Calculations on TiNiCo2 (P4/mmm) (on the lattice of TiRhCo2) with r2SCAN (remark: doubtful) yield a C12 of 113.7 GPa, a C13 of 114.0 GPa, a C33 of 181.9 GPa, a C44 of 129.6 GPa, a largest local magnetic moment (spin contribution) of 1.371 Bohr magnetons and a Poisson's ratio ν_H in the Hill approximation of 0.261.
Calculations on B2Al2NP3 (P3m1) (uniaxial [11-20] strain of +1%, laterally clamped) with r2SCAN-L yield an electronic density of states near the Fermi level (within about 0.2 eV) of 0.029 states/eV per atom.
With LDA, we obtain for MnAgIn2Te4 (I-42m) (biaxially strained by +3% in the (001) plane) a magnetic moment of 0.52 μB per atom.
When C14H22CuN4 (P-1) is measured, the volume is 8.91 Å³/atom (173 K, diffraction). Calculations on C14H22CuN4 (P-1) with r2SCAN+D3(BJ)-ATM yield an average volume per atom of 8.2 Å3/atom.
With GAM, we obtain for SrPtCu4 (P-6m2) an electronic density of states near the Fermi level (within about 0.2 eV) of 0.298 states/eV per atom.
Calculations on SnTe2 (P63mc) (-1% biaxial strain in the (0001) plane) with LDA (remark: doubtful: it relaxed to a cell whose proportions differ from the given one's by over 8%) yield an average volume per atom of 29.1 Å3/atom.
Calculations on Zr3VIn2C2 (P3m1) with SevenNet-l3i5 (machine-learned potential) yield a bulk modulus B_0 of 112 GPa.
With HSEsol, we obtain for Zr2CrMnCo2 (Cmcm) ((100) plane strained biaxially by +3%, remaining dimensions unchanged) a magnetic moment of 1.16 μB per atom.
With HSE06+D3(BJ), we obtain for Al3Se2S (P3m1) (in the Ga3Se2S lattice) (remark: doubtful: a control may not isolate what it is meant to, or may not be quite as described) a computed direct band gap of 2.935 eV.
With LAK, we obtain for BeMnS2 (I-42d) (at 4.5 GPa) (remark: doubtful) an average electron effective mass of 2.39 m₀.
Calculations on HgBe6Te7 (I-4m2) with PBEsol yield a computed direct band gap of 1.440 eV.
Experimentally, unstrained WV2O6 (P42/mnm) has an ordered moment of 0.9 μB (for V, neutron powder diffraction). With r2SCAN, we obtain for inverse trirutile WV2O6 (uniaxial [100] strain of +0.75%) an electronic density of states near the Fermi level (within about 0.4 eV) of 0.367 states/eV per atom, a spin polarisation in the vicinity of the Fermi level of 99.22 %, a largest local magnetic moment (spin contribution) of 1.567 Bohr magnetons, a strain energy of 0.312 meV/atom and a stress along the uniaxial loading direction (positive for tension) of 1.161 GPa.
With PET-MAD-S 1.6+D3(BJ) (machine-learned potential), we obtain for LaClAt2 (R3m) a Voigt–Reuss–Hill shear modulus of 10.13 GPa, a Young's modulus (Voigt–Reuss–Hill average) of 25.79 GPa, a C11 of 58.88 GPa, a C12 of 34.96 GPa, a C13 of 2.50 GPa and a C33 of 17.66 GPa.
With PBEsol, we obtain for UCoAl (P-62m) (biaxially strained by +0.75% in the (0001) plane) a strain perpendicular to the (0001) plane of -0.701 %.
Calculations on ordered Cd0.8Zn0.2Se (I-4) (biaxially strained by -1.2% in the (001) plane) with SevenNet-l3i5+D3(BJ) (machine-learned potential) yield a strain energy of 0.976 meV/atom and a mean in-plane stress σ_∥ (positive = tensile) of -0.480 GPa.
With v2-sregTM, we obtain for CaCoNiGe2 (P42/mmc) a magnetic moment of 0.20 μB per atom.
With r2SCAN, we obtain for WP2 (Cmc2_1) (strained +3.6% in shear between [100] and [001]) an electronic density of states near the Fermi level (within about 0.2 eV) of 0.168 states/eV per atom, a strain energy of 9.846 meV/atom and a τ of 5.891 GPa.
With HSE06, we obtain for Mn4Fe5Si3 (Imm2) a computed band-gap energy of 0.00 eV.
Calculations on Li2ZnBr2I2 (P1) (uniaxial [010] strain of +1%) with SG4 yield a direction-averaged hole mass m_h (harmonic mean) of 1.081 m₀, a strain energy of 0.075 meV/atom and a stress along the uniaxial loading direction (positive for tension) of 0.092 GPa.
With PBEsol, we obtain for ScAl2Ga2N5 (C2) (remark: doubtful: it relaxed to a cell whose proportions differ from the given one's by over 8%) an average volume per atom of 11.5 Å3/atom.
With HSE06, we obtain for LuGaH4F2 (I4/mmm) a computed band-gap energy of 3.30 eV.
With PBEsol, we obtain for Sr4Ag3Sn (Pmm2) (+1% biaxial strain in the (001) plane) (remark: doubtful) a strain energy of 0.876 meV/atom.
Calculations on SnGe4Si7 (Cm) with GFN1-xTB (tight binding) yield a lowest q = 0 optical phonon frequency ν_opt (minus sign if imaginary) of 39.86 cm-1.
Calculations on Co3Si (Fm-3m) with TASK yield an electronic density of states near the Fermi level (within about 0.2 eV) of 0.777 states/eV per atom, an avg. Fermi velocity v_F of 3.309 10⁵ m/s, a spin polarisation in the vicinity of the Fermi level of -64.55 % and a largest local magnetic moment (spin contribution) of 1.914 Bohr magnetons.